Calculated properties

Er$_2$Ni$_{12}$P$_7$ in P$\bar{6}$, #174
functional: r2SCAN
worst-axis ρ$_{0λ}$: 59.8 ×10⁻¹⁶ Ω m²

Au$_8$GeMg$_2$ in Immm, #71
functional: r2SCAN
worst-axis ρ$_{0λ}$: 15.2 ×10⁻¹⁶ Ω m²

Eu$_2$Ga$_3$Ir in P6$_3$/mmc, #194
functional: r2SCAN
mean atomic volume: 19.8 Å^3/atom
measured: volume 20.23 Å³/atom (293 K, diffraction)

Co3Pa(BO3)4 in C2
functional: r2SCAN+U
mean atomic volume: 10.1 Å^3/atom

ScWB4 in P6/mmm
functional: r2SCAN
principal EFG component V$_{zz}$ at the Sc site: 2.20 ×10²¹ V/m²
EFG asymmetry parameter η at the Sc site: 0.00
Sc quadrupolar coupling constant C$_Q$ (absolute value): 11.7 MHz
position of the highest-frequency peak in the scandium NQR spectrum: 2.51 MHz
principal EFG component V$_{zz}$ at the W site: -5.07 ×10²¹ V/m²
EFG asymmetry parameter η at the W site: 0.00

CrS$_4$Se$_2$W$_2$ in R3m, #160
functional: r2SCAN+rVV10
electron effective mass m$_n$* (density of states): 3.7 m₀
effective DOS N$_c$ (T = 300 K): 1.8e+20 per cm³
energy of the next same-spin conduction band above the lowest conduction band: 0.00 eV
effective mass (holes): 0.85 m₀
valence band DOS mass: 0.79 m₀
hole effective density of states (Nv) at room temperature: 1.8e+19 per cm³

ordered YGa$_{0.75}$Al$_{0.25}$ in Pmm2, #25
functional: r2SCAN
shear elastic modulus: 46.5 GPa
E-modulus: 114 GPa
Poisson ratio (ν): 0.23
theoretical density: 5.06 g/cm³
hydrostatic bulk modulus: 70.1 GPa
A^U: 0.47

BaCr$_2$O$_8$Pb in C2/m, #12
functional: r2SCAN shifted to the HSE06 gap
zero-frequency electronic refractive index: 2.07
optical dielectric constant: 4.30
589 nm refractive index: 2.18
static electronic birefringence: 0.099
double refraction for 589 nm light: 0.125
Abbe number V$_d$: 13